Task: estimate the r²SCAN result for LaBO3 [#63].
Answer: cell volume per atom 13.4 Å³ per atom
In the lab, LaBO3 (Pnma) shows a volume of 12.39 Å³/atom (296 K, diffraction).